## VMoP2 (Pmc21), 2 + 2 superlattice
r²SCAN results
average volume per atom: 14 A^3/atom

## Ir-Pt compound Ir₃Pt (P4/mmm)
vdW-DF-C09 results
average volume per atom: 14 A^3/atom

## ordered Sr₂Cd₀.₅Hg₀.₅As₂ (Cm), +1% equibiaxial strain in (001)
PET-OMat-S (machine-learned potential) results
average volume per atom: 30 A^3/atom

## NbOClBr₂ (C2), -2.4% [100] uniaxial strain
rVV10 results
average volume per atom: 25 A^3/atom

## RbSnAs (R3m)
MS2 results
average volume per atom: 34 A^3/atom

## RuGeSi (P-62m)
HSE06 results
average volume per atom: 14 A^3/atom

## CsSrAs (P4/nmm)
r²SCAN results
average volume per atom: 42 A^3/atom

## antiperovskite Mn3SnN (Pm-3m)
HSEsol results
remark: doubtful
average volume per atom: 16 A^3/atom

## Sb₂Se₃ (Fdd2)
r²SCAN results
average volume per atom: 30 A^3/atom
measured: Sb2Se3 (Pnma): volume 26.92 Å³/atom (diffraction)

## Mg₃BN₃ (P4/mmm), +1.5% equibiaxial strain in (001)
HSE06 results
average volume per atom: 11 A^3/atom
measured: unstrained Mg3BN3 (P63/mmc): volume 12.46 Å³/atom (diffraction)

## sodium strontium rhodium fluoride NaSrRhF₆ (P312)
r²SCAN results
average volume per atom: 15 A^3/atom

## Ag₂HgSiO₄ (I-42m)
r²SCAN results
average volume per atom: 14 A^3/atom